First-principles data

Task: estimate the PBE0@PBE result for ReO3-type WO3 (ε_biax = +0.5% in the (001) plane).
Answer: theoretical band gap 2.76 eV
In the lab, unstrained WO3 (P21/c) shows a band gap of 2.62 eV.

Task: estimate the HSE06 result for GeSiO4 [Cmmm].
Answer: theoretical band gap 4.60 eV

Q: What does HSE06@PBE give for Li2TaNbO6 [R3]?
A: The theoretical band gap is 5.44 eV.

Task: estimate the PBE+D3(BJ) result for W2S3Se [Pmm2].
Answer: theoretical band gap 0.87 eV

Q: What does PBE give for La3YAl4O12 [Im-3m] (at p = 6 GPa)?
A: The theoretical band gap is 3.42 eV.

Q: What does HSE06@PBE give for Mo4S5Se3 [Cm] (ε_biax = -1.2% in the (100) plane)?
A: The theoretical band gap is 1.19 eV.

Q: What does LDA give for MoSSe [P-6m2] (ε_biax = -2.4% in the (0001) plane)?
A: The theoretical band gap is 0.76 eV.
In experiments on MoSSe (Janus 1H monolayer, P3m1), the optical gap is 1.75 eV (monolayer, 77 K, photoluminescence).

Task: estimate the PW91 result for nickeline (NiAs) [P63/mmc] (+1% biaxial strain in the (10-10) plane).
Answer: theoretical band gap 0.00 eV
In experiments on unstrained NiAs (niccolite, P63/mmc), the band gap is 0 eV (metallic, no gap).

Task: estimate the LDA result for Ge3SeTe2 [P-3m1].
Answer: theoretical band gap 0.16 eV

Task: estimate the PBEsol result for GaAlB2N4 [P3m1] (at p = 4 GPa).
Answer: theoretical band gap 0.00 eV

Task: estimate the PBE result for MoCo3Ge4 [R3].
Answer: theoretical band gap 0.00 eV

Q: What does GW (G0W0 from LDA) give for TiNF [F-43m] (on the lattice of HfNF)?
A: The theoretical band gap is 2.38 eV.

Q: What does HSE06@PBE give for TlInSeTe [Ima2] (ε_biax = -2% in the (010) plane)?
A: The theoretical band gap is 0.64 eV.

Task: estimate the LDA result for a 2D form of WMoS4 (uniaxial strain of +2% in the sheet plane, transverse to the shortest primitive vector).
Answer: theoretical band gap 1.73 eV

Task: estimate the LDA result for In3Sb [Pmm2] (ε_biax = -3.6% in the (100) plane).
Answer: theoretical band gap 0.00 eV

Q: What does HSE06 give for ScAlN2 [P-6m2]?
A: The theoretical band gap is 2.92 eV.